Simulation summary

PBEsol predicts that intermetallic GdGa (Cmcm) ((001)-plane biaxial strain: +1%) has an average DOS within approximately ±0.2 eV of the Fermi level of 0.828 states/eV per atom, an average Fermi velocity of 2.889 10⁵ m/s, a spin polarisation in the vicinity of the Fermi level of -3.34 %, a largest atomic spin magnetic moment of 6.919 μ_B, a strain energy per atom of 1.412 meV per atom and a mean biaxial stress (tension positive) of 1.067 GPa. Experiment gives unstrained GdGa (Cmcm) an ordered moment of 6.7 μB (for Gd, 3.6 K, neutron powder diffraction). r²SCAN predicts that strontium iridium chromium oxide (Sr2IrCrO6) (P4/mmm) has a magnetic moment of 0.00 Bohr magnetons per atom. PBE gives Fe4O3F5 (Amm2) (under uniaxial strain of -2.25% in the [010] direction, other dimensions fixed) a largest atomic spin magnetic moment of 3.533 μ_B, a strain energy per atom of 4.226 meV per atom and a uniaxial stress (+ tensile, − compressive) of -4.867 GPa. r²SCAN gives barium scandium hafnium oxide (BaSc2HfO6) (P4/mmm) (fixed BaAl2HfO6 cell) (remark: doubtful) a hole effective mass (harmonic mean over directions) of 0.858 m_0. MACE-MPA-0 (machine-learned potential) predicts that yttrium aluminum nitride (YAlN2) (R-3m) has a formation enthalpy of -1.28 eV per atom. LDA gives niobium tungsten silicide (NbW3Si8) (Cmmm) (under uniaxial strain of +2% in the [010] direction, other dimensions fixed) a theoretical band gap of 0.00 eV. PBE predicts that ordered Si2.5Ge0.5N4 (Pm) ((001)-plane biaxial strain: +1%) has a lattice parameter a of 7.794 angstrom, a unit cell dimension b of 2.985 angstrom, a lattice parameter c of 7.719 angstrom, a density of 3.479 g/cc, a mean nearest-neighbor separation of 1.754 angstrom and a minimum first-shell distance around Si of 1.725 angstrom. PET-OMat-S (machine-learned potential) gives PbHgSTe (P3m1) a frequency of the lowest Γ-point optical mode (negative values denote imaginary frequencies) of 10.93 1/cm. LDA gives Cu3AgI4 (P-43m) a formation enthalpy of -0.34 eV per atom. GW (G0W0 from PBE) predicts that rubidium yttrium sulfide (RbYS2) (R-3m) ((11-20)-plane biaxial strain: -2%) has a theoretical band gap of 3.74 eV. In the lab, RbYS2 (R-3m) shows a band gap of 4.04 eV (doped, band edge in photoluminescence excitation). PBEsol gives magnesium cadmium zinc sulfide (Mg2CdZnS4) (Pm) ((010)-plane biaxial strain: +1.5%) an average volume per atom of 22.6 Å3/atom. PBE predicts that CoPt2NiSi4 (Pm) (+4.5% biaxial strain in the (001) plane) has an average volume per atom of 14.3 Å3/atom.